[DFT-PBE] LaTiO3 (P-3m1): V/N = 13.4 Å3/atom; vs experimental value: LaTiO3 (Pm-3m): volume = 12.05 Å³/atom (diffraction)
[PET-OMAD-S (machine-learned potential)] Si2GeO6 (C2), +1.5% uniaxial strain parallel to [100]: V/N = 13.2 Å3/atom
[PBE+D3(BJ)] niobium diselenide (NbSe2) (P6_3/mmc): V/N = 20.6 Å3/atom; vs experimental value: volume = 21.44 Å³/atom (diffraction)
[SevenNet-0 (machine-learned potential)] R8 silicon (R-3), -1% equibiaxial strain in (0001): V/N = 18.1 Å3/atom; vs experimental value: unstrained Si (Fd-3m): volume = 20.02 Å³/atom (300 K, diffraction)
[DFT-r2SCAN] ordered Ta1.5Nb1.5Zn2 (Amm2): V/N = 16.4 Å3/atom
[MACE-MPA-0+D3(BJ) (machine-learned potential)] InGaAl4N6 (P3m1), +1.6% equibiaxial strain in (11-20): V/N = 11.6 Å3/atom
[DFT-PBE] ordered Hf0.5Zr0.5O2 (P-4m2): V/N = 11.4 Å3/atom
[PET-OMat-S (machine-learned potential)] scandium oxide (Sc2O3) (P-3m1): V/N = 11.3 Å3/atom; vs experimental value: Sc2O3 (Ia-3): volume = 11.80 Å³/atom (diffraction)